First-principles data

Compound; Space group; Method; Result; measured
MgAl2S4; Pnma; an optimally tuned hybrid; computed electronic band gap 4.85 eV; band gap 4.33 eV (single crystal, 13 K, optical absorption)
ordered Hf0.2Zr0.8C; I4/mmm; r2SCAN; compression modulus 234 GPa; -
Sc3Te4; Cmmm; r2SCAN; V/N 28.5 Å3/atom; -
Nb2Te; C2/m; r2SCAN; "G-modulus 54 GPa; elastic modulus (E) 138 GPa"; -